Simulation summary

Crystal, Symmetry, Method, Remark, Result, measured
β1-Ni3Si, -, LDA, without LO-TO splitting, highest optical phonon frequency at Γ 349 1/cm, -
Zn5MgS6, C2/m, r2SCAN, -, formation energy per atom -0.85 eV per atom, -
MgInGa4O8, F-43m, MS-PBEl, -, volume 11.5 Å^3/atom, -
MgTiO3 perovskite, "Pnma, no. 62", rigid-ion Morse (force field), -, volume 10.1 Å^3/atom, MgTiO3 (R-3): volume 10.25 Å³/atom (diffraction)